2H-MoTe₂ [#194] by strained cells' stresses (r2SCAN+rVV10) => longitudinal modulus used as AMSET input 79 GPa
rhombohedral InGa₅N₆ [#146] by HSE => cell volume per atom 12 Å³/atom
tetragonal DyBi₂O₄Cl [#123] by HSE => cell volume per atom 17 Å³/atom [experiment: volume = 16.52 Å³/atom (diffraction)]
orthorhombic Tm₂Te₃ [#70] by r2SCAN+rVV10 => modulus of rigidity 26 GPa, Young's modulus 64 GPa
monoclinic SrW₂O₆ [#12] by r2SCAN+U => modulus of rigidity 40 GPa, Young's modulus 105 GPa
monoclinic TaSiN₃ [#12] by r²SCAN => ε∞ (r2SCAN) 7.85
orthorhombic VSO₄ [#63] by r²SCAN => bulk modulus K 84 GPa
tetragonal Sc₄Hf₂Tc₃Al₃ [#123] by r²SCAN => bulk modulus K 113 GPa
orthorhombic SrCdO₂ [#62] by HSE => calculated bandgap 2.0 eV
rhombohedral (Se₆)(Te₃Se₃) [#146] by HSE => calculated smallest direct gap 1.89 eV, calculated fundamental gap including spin–orbit effects 1.65 eV
CaB₂O₄(II) by HSE => calculated smallest direct gap 7.93 eV
monoclinic Pt₃SnO₈ [#6] by r²SCAN => cell volume per atom 12 Å³/atom
trigonal Mg₆SnO₃ [#164] by r²SCAN => r2SCAN square-wire resistivity ρ (w = 8 nm, T = 300 K) 18.6 μΩ·cm
rhombohedral LiLuO₂ [#166] by HSE => heat of formation -2.9 eV per atom
trigonal In₂Sn [#164], (101̄3) surface plane by r2SCAN+rVV10 => E_vac − EF 4.0 eV
cubic Lu₄Ir₇As₆ [#229] by r²SCAN => bulk modulus K 178 GPa
monoclinic Cd₂In₆Sn₂AsP₉ [#5] by Boltzmann equation in r2SCAN+rVV10 => r2SCAN BTE coherent share of κ_lat at 300 K 0.87 %, max-to-min anisotropy ratio of the phonon thermal conductivity at 300 K from r²SCAN BTE calculations 1.26, lowest principal lattice thermal conductivity at 300 K from the phonon Boltzmann equation with r2SCAN force constants 14.51 W m-1 K-1, average relative linewidth ⟨Γ/ω⟩ at 300 K from the r2SCAN phonon Boltzmann equation 0.47 %, average lattice thermal conductivity at 300 K (r2SCAN+rVV10) 16.7 W m-1 K-1
Lu2Zr4O11 [Cm] by r²SCAN => theoretical density 7.24 g/cm3, decomposition energy (negative if stable) 3 meV per atom, cohesion energy 7.47 eV per atom
pyrite FeS₂ by r²SCAN => ε∞ (r2SCAN) 15.08 [experiment: electronic permittivity = 21.32 (infrared reflectivity oscillator fit)]
Cs3KGe [I-43m] by r²SCAN => bulk modulus K 3 GPa
Mg2ZnV2O8 [I-4], temperature: 300 by Boltzmann equation in the hybrid HSE06 => average lattice thermal conductivity at 300 K from the Boltzmann transport equation (HSE06) 1.31 W m-1 K-1, lattice contribution to the thermal conductivity at 300 K, minimized over direction (Boltzmann equation, HSE06 hybrid functional) 0.92 W m-1 K-1, ratio of largest to smallest principal lattice thermal conductivity at 300 K from the phonon Boltzmann equation at the HSE06 level 1.62, mean phonon Γ/ω (HSE06, 300 K) 5.4 %, proportion of κ_lat carried by interband phonon tunnelling at 300 K in HSE06 66 %
tetragonal ScNbO₄ [#109] by r2SCAN with the gap of HSE06, with independent particles => Im(ñ) of the film at 365 nm 0.00, film refractive index at 365 nm 2.43
monoclinic LaOSe [#14] by r²SCAN => theoretical density 5.90 g/cm3, decomposition energy (negative if stable) 89 meV per atom, cohesion energy 5.88 eV per atom
hexagonal Zr₃B₄P [#187] by r²SCAN => cell volume per atom 12 Å³/atom